tetragonal PbMgS2 (space group P4/mmm) | GGA-PBEsol | bulk modulus B: 65 GPa
YScP2O8 (space group I-4m2) | DFT-LDA | bulk modulus B: 173 GPa
AlB2-type lutetium diboride (space group P6/mmm) | GGA-PBEsol | bulk modulus B: 188 GPa
orthorhombic OsS2 (osmium disulfide) (space group Pnnm) | GGA-PBEsol | bulk modulus B: 192 GPa
rhombohedral YKS2 (space group R-3m) | GGA-PBEsol | bulk modulus B: 47 GPa
Al3Ag (space group P4/mmm) | PET-OMAD-S (machine-learned potential) | bulk modulus B: 90 GPa
trigonal Hg2CdLa3 (space group P-3m1) | PET-MAD-S 1.6 (machine-learned potential) | bulk modulus B: 50 GPa
TiNbN2 (space group P-6m2) | GGA-PBEsol | bulk modulus B: 303 GPa
tetragonal Al6WCu (space group P4/mmm) | GGA-PBEsol | bulk modulus B: 120 GPa
tetragonal GaY3N4 (space group P-4m2) | PET-OMAD-S (machine-learned potential) | bulk modulus B: 121 GPa
orthorhombic TiHf2C3 (space group Immm) | PET-OMAD-S (machine-learned potential) | bulk modulus B: 230 GPa
cubic RhMoNbTi (space group F-43m) | GGA-PBEsol | bulk modulus B: 223 GPa
rhombohedral sodium niobate (space group R3c) | PET-OMAD-S (machine-learned potential) | bulk modulus B: 111 GPa [expt.: NaNbO3 (Pbcm): bulk modulus = 157.5 GPa (298 K)]
TaN (space group P63/mmc) | PET-OMAD-S (machine-learned potential) | bulk modulus B: 320 GPa [expt.: TaN (phase not stated): bulk modulus = 288 GPa]
wurtzite InN (space group P63mc), at 20 GPa | GGA-PBEsol | bulk modulus B: 222 GPa [expt.: InN (wurtzite, P63mc) at ambient pressure: bulk modulus = 139 GPa (from measured elastic constants)]
CaAl2Si2-type Cd2BaAs2 | PET-OMAD-S (machine-learned potential) | bulk modulus B: 47 GPa
hexagonal-diamond Ge (space group P63/mmc), at 6 GPa | GGA-PBEsol | bulk modulus B: 96 GPa [expt.: Ge (Fd-3m) at ambient pressure: bulk modulus = 76.8 GPa]
calcite-type magnesium carbonate | PET-OMAD-S (machine-learned potential) | bulk modulus B: 110 GPa [expt.: bulk modulus = 108 GPa (calcite-type rhombohedral, 300 K, powder XRD in diamond-anvil cell)]
NbZrRuC (space group P-6m2) | GGA-PBEsol | bulk modulus B: 222 GPa
AlIn3 (space group Pm-3m) | GGA-PBEsol | bulk modulus B: 49 GPa
trigonal NbTaC (space group P3m1) | r²SCAN | bulk modulus B: 252 GPa
tetragonal HfTa3C4 (space group P4/mmm) | GGA-PBEsol | bulk modulus B: 322 GPa
RuIr (space group P-6m2) | PET-OMAD-S (machine-learned potential) | bulk modulus B: 353 GPa
cubic Zn4Li4PN3 (space group P-43m) | PET-OMAD-S (machine-learned potential) | bulk modulus B: 101 GPa